{"formula": "ordered Rb₂S₀.₅Se₀.₅", "sg": "P4/mmm", "xc": "r2SCAN", "volume [Å³/atom]": 41.3}
{"formula": "Sr6Se3TeS2", "sg": "C2/m", "xc": "PBEsol", "volume [Å³/atom]": 29.7}
{"formula": "O1-NiO₂", "sg": "P-3m1", "xc": "PET-MAD-S 1.6+D3(BJ) (machine-learned potential)", "volume [Å³/atom]": 9.9}
{"formula": "La₃In₂", "sg": "Immm", "xc": "r2SCAN", "volume [Å³/atom]": 32.3}
{"formula": "Hf₄O", "sg": "Pm-3m", "xc": "LDA", "volume [Å³/atom]": 17.0}
{"formula": "CsMgAgS₂", "sg": "Cmme", "case": "under biaxial strain of +1.5% in the (010) plane", "xc": "r2SCAN", "volume [Å³/atom]": 28.2}
{"formula": "Au₄Zr₂Se₃S₃", "sg": "Cm", "xc": "r2SCAN", "volume [Å³/atom]": 25.3}
{"formula": "VTiGe4", "sg": "C2/m", "xc": "optB88-vdW", "volume [Å³/atom]": 16.0}
{"formula": "BaSr₂Al₂MoO₉", "sg": "P-3m1", "xc": "PBEsol", "volume [Å³/atom]": 11.5}
{"formula": "LaMoN₃", "sg": "Ama2", "xc": "SCAN+rVV10", "volume [Å³/atom]": 16.1}
{"formula": "La2BiO2", "sg": "I4/mmm", "case": "+0.8% biaxial strain in the (001) plane", "xc": "HSE06", "volume [Å³/atom]": 23.8}
{"formula": "Hf3ZrSe8", "sg": "P2/m", "xc": "HSE06", "volume [Å³/atom]": 25.1}
{"formula": "LuScSe₂", "sg": "R3m", "xc": "PBEsol", "volume [Å³/atom]": 20.6}
{"formula": "InAl₆N₇", "sg": "R3m", "xc": "PET-OMat-S+D3(BJ) (machine-learned potential)", "volume [Å³/atom]": 11.1}
{"formula": "Ag2In2SSe3", "sg": "C2", "xc": "optPBE-vdW", "volume [Å³/atom]": 28.3}
{"formula": "hexagonal K₃Sb", "experiment": "volume 42.02 Å³/atom (diffraction)", "xc": "PET-OMat-S (machine-learned potential)", "volume [Å³/atom]": 44.2}
{"formula": "RhCu₂Sn", "sg": "C2/m", "xc": "optPBE-vdW", "volume [Å³/atom]": 14.9}
{"formula": "Hg₂Mg₂Se₃Te", "sg": "P-4m2", "case": "under biaxial strain of +1.6% in the (100) plane", "xc": "LDA", "volume [Å³/atom]": 28.3}
{"formula": "TaNbPdNi", "sg": "P4mm", "xc": "r2SCAN", "volume [Å³/atom]": 15.4}
{"formula": "Ba2CuZn", "sg": "R3m", "xc": "PET-OMat-S (machine-learned potential)", "volume [Å³/atom]": 38.5}
{"formula": "ordered Cd₀.₂₅Hg₀.₇₅Te", "sg": "R3m", "xc": "PBEsol", "volume [Å³/atom]": 34.4}
{"formula": "Rb₂TlPO₄", "sg": "Imm2", "xc": "PBEsol", "volume [Å³/atom]": 18.7}
{"formula": "LaNbO₄", "sg": "I4₁/amd", "experiment": "LaNbO4 (C2/c): volume 13.85 Å³/atom (diffraction)", "xc": "PET-OMat-S (machine-learned potential)", "volume [Å³/atom]": 16.9}
{"formula": "TiAg", "sg": "P4/mmm", "experiment": "volume 17.17 Å³/atom (diffraction)", "xc": "EAM (force field)", "volume [Å³/atom]": 17.7}